Computed values

formula & symmetry & system & functional & remark & cell volume per atom [Å3/atom] & experiment \\
\hline
MnFeGa$_2$ & P4/mmm, no. 123 & - & HISS & doubtful: it relaxed to a cell whose proportions differ from the given one's by over 8% & 15 & - \\
Si2CGe & P-4m2 & at 7.5 GPa & r2SCAN & - & 14 & - \\
ScTaB$_4$ & P6/mmm, no. 191 & - & PET-MAD-S 1.6 (machine-learned potential) & - & 9 & - \\
Mg$_4$CuGa & I422, no. 97 & - & PET-MAD-S 1.6 (machine-learned potential) & - & 19 & - \\
CdZn$_4$S$_2$Te$_3$ & R3m, no. 160 & biaxial ε$_∥$ = -1.6%, (10$\bar{1}$0) plane & PBEsol & - & 25 & - \\
In$_2$Ga$_3$N$_5$ & I$\bar{4}$m2, no. 119 & - & SevenNet-l3i5 (machine-learned potential) & - & 13 & - \\
BeCuGaSe$_3$ & Cm, no. 8 & - & mBEEF & - & 20 & - \\
Sc3GaN4 & I4/mmm & at 10 GPa & PET-OMat-S+D3(BJ) (machine-learned potential) & - & 10 & - \\
AlB$_2$P$_3$ & P3m1, no. 156 & -0.75% uniaxial deformation along [0001] & PBEsol & - & 14 & - \\
MgTe & Fm$\bar{3}$m, no. 225 & - & PBEsol & - & 26 & MgTe (P63mc): volume 32.42 Å³/atom (diffraction) \\
ScAlN$_2$ & P4/mmm, no. 123 & biaxial ε$_∥$ = -0.8%, (001) plane & PBEsol & - & 10 & - \\
CsK$_2$Rb$_2$F$_5$ & C2/m, no. 12 & -3% uniaxial deformation along [001] & PBEsol & - & 21 & - \\
NiPtCu2 & C2/m & - & HSE06 & doubtful & 13 & - \\
ScGaN$_2$ & R$\bar{3}$m, no. 166 & +2.4% uniaxial deformation along [11$\bar{2}$0] & r2SCAN & - & 11 & - \\
MgLaNO & P4/mmm, no. 123 & - & r²SCAN+rVV10 & - & 15 & - \\
SnGeSe4 & P-42c & - & PET-OMat-S (machine-learned potential) & - & 31 & - \\